Calculated properties

* In2NAs (Pmc21): DFT-r2SCAN lattice parameter along the a axis 3.908 Å, unit-cell parameter b 6.791 Å, c-axis length 6.397 Å
* chromium gallium titanium selenide Cr3GaTiSe8 (R3m, rhombohedral): DFT-r2SCAN lattice parameter along the a axis 7.410 Å, c-axis length 17.91 Å
* beryllium selenide (BeSe) (P4/nmm, tetragonal): r2SCAN+D3(BJ) lattice parameter along the a axis 3.621 Å, c-axis length 5.620 Å
* CdHg6Te7 (Cm), Se substituting for Te (site 6 of 7), 1 in 21: DFT-r2SCAN lattice parameter along the a axis 8.028 Å, unit-cell parameter b 4.633 Å, c-axis length 26.63 Å, average distance from the dopant site to its 4 nearest neighbors 2.716 Å, change in cell volume per atom -0.837 %
* Sn2Ge9Si (P3m1, trigonal): DFT-r2SCAN lattice parameter along the a axis 4.116 Å, c-axis length 20.11 Å
* RbHgBr3 (C2/m): DFT-HSE06 lattice parameter along the a axis 14.19 Å, unit-cell parameter b 10.53 Å, c-axis length 5.254 Å, crystal density 4.448 g/cc, avg. NN distance r_NN 2.801 Å, ∠(a, c) of the conventional cell 89.80 degrees
* Ga15HgP8As8 (P1): DFT-r2SCAN lattice parameter along the a axis 9.636 Å, unit-cell parameter b 9.638 Å, c-axis length 9.650 Å
* gold tin antimonide Au3Sn2Sb2 (C2/m, monoclinic), Pd incorporated on the Au sublattice (7-fold site), 1 out of 12: DFT-r2SCAN lattice parameter along the a axis 12.85 Å, unit-cell parameter b 4.393 Å, c-axis length 7.158 Å, average distance from the dopant site to its 7 nearest neighbors 2.763 Å, change in cell volume per atom -0.933 %
* potassium silver antimonide K2AgSb (Cmcm, orthorhombic), Se incorporated on the Sb sublattice, x_Se = 12.5%: DFT-r2SCAN lattice parameter along the a axis 10.39 Å, unit-cell parameter b 8.352 Å, c-axis length 6.236 Å, average distance from the dopant site to its 2 nearest neighbors 2.683 Å, change in cell volume per atom -1.208 %
* strontium niobium nitride Sr2NbN3 (C2/c, monoclinic): DFT-HSE06 lattice parameter along the a axis 6.018 Å, unit-cell parameter b 11.22 Å, c-axis length 12.55 Å, crystal density 4.868 g/cc, avg. NN distance r_NN 2.139 Å, ∠(a, c) of the conventional cell 92.42 degrees [experiment: a = 5.986, b = 11.227, c = 12.546 Å (cell quoted from ICSD 51028, on the paper's own axes)]
* yttrium scandium aluminum nitride YSc2Al2N5 (C2/m, monoclinic): DFT-r2SCAN lattice parameter along the a axis 5.422 Å, unit-cell parameter b 15.74 Å, c-axis length 5.415 Å, crystal density 4.610 g/cc, avg. NN distance r_NN 2.135 Å, ∠(a, c) of the conventional cell 109.2 degrees
* Ba2ZnAl7 intermetallic (P-4m2, tetragonal), K incorporated on the Ba sublattice, 1 out of 8: DFT-r2SCAN lattice parameter along the a axis 4.515 Å, c-axis length 11.41 Å, average distance from the dopant site to its 16 nearest neighbors 3.544 Å, change in cell volume per atom -0.463 %